MAX-phase Nb2CGa by SevenNet-0 (machine-learned potential) → V/N 14.8 Å³/atom
HfZrNb2O8 (C222, #21) by SevenNet-l3i5 (machine-learned potential) → bulk elastic modulus 169 GPa
AgHgFeF6 (P-31c) by r2SCAN → largest atomic spin magnetic moment 4.260 μ_B
Na3LiI4 (P-43m, #215) by PBE → electron effective mass 0.36 m0
KO3Br (R3m, #160) by LDA → V/N 14.8 Å³/atom; vs lab value: volume 16.95 Å³/atom (diffraction)
CsNbSe3 (Pm-3m, #221) by PBEsol → D(E) averaged from about 0.2 eV below to about 0.2 eV above E_F 0.456 states/eV per atom
cryolite-type sodium hexafluoroscandate by PBE (remark: doubtful: it includes the strain energy of another functional's geometry) → ΔH_f -3.25 eV/atom
IrCuAl6 (P-6m2, #187) by PBE → ΔH_f -0.29 eV/atom
CsW2N6 (Fd-3m) by PW91 → D(E) averaged from about 0.4 eV below to about 0.4 eV above E_F 1.008 states/eV per atom
RuCoGa2 (Fm-3m, #225) by LDA → calculated band gap 0.00 eV
Ga2AlP3 (I-4m2, #119), on the lattice of Ga2AlAs3 by PBE → mean distance to the closest neighbouring atom 2.484 Å, average of the 4 shortest interatomic distances from the P site 2.488 Å
NbMoSe4 (Cm, #8) by r2SCAN+D3(BJ) → D(E) averaged from about 0.2 eV below to about 0.2 eV above E_F 0.541 states/eV per atom
LuScSi2O7 (C2, #5), +3.6% biaxial strain in the (100) plane by optB88-vdW → electron effective mass 2.60 m0
Ni3Au2Cd3 (Pmmm, #47) by r2SCAN (remark: doubtful) → D(E) averaged from about 0.2 eV below to about 0.2 eV above E_F 0.388 states/eV per atom
HgZnS2 (P3m1, #156), -0.8% biaxial strain in the (0001) plane by LDA → V/N 21.4 Å³/atom
LiLu4ScS8 (F-43m), on the lattice of LiLu4AlS8 by LAK → calculated band gap 2.64 eV
diindium tritelluride (In2Te3), freestanding sheet, on the lattice of Sb2Te3 by PBE+D3 → E_vac − E_CBM 3.96 eV
Si5GeSb8 (Pm, #6) by PET-OMAD-S (machine-learned potential) (remark: without LO-TO splitting) → highest Γ-point phonon frequency 338 cm^-1
CuAu-ordered AlGaN2, +2% biaxial strain in the (001) plane by PBEsol → lattice parameter a 3.205 Å, c 4.322 Å, density ρ 4.665 g/cc, mean distance to the closest neighbouring atom 1.920 Å, d_min(Al–first shell) 1.906 Å, longest Al bond length in the first coordination shell 1.906 Å
Hf8Al2C3N3 (P-3m1, #164) by MACE-MPA-0 (machine-learned potential) → elastic stiffness coefficient c44 121.2 GPa
InBN2 (R3, #146), at 2.5 GPa by PBE+D3(BJ) → D(E) averaged from about 0.4 eV below to about 0.4 eV above E_F 0.062 states/eV per atom
rubidium hydroxide (RbOH) (Cmcm, #63), +2% biaxial strain in the (001) plane, other dimensions held by PBE → mean distance to the closest neighbouring atom 1.571 Å, d_min(Rb–first shell) 2.764 Å, longest Rb bond length in the first coordination shell 3.386 Å
Ba2SrO3 (P-3m1, #164), at 4 GPa by HSE06@PBE → calculated band gap 3.82 eV
CdHgS2 (P-4m2) by PBE+D3(BJ) → V/N 25.6 Å³/atom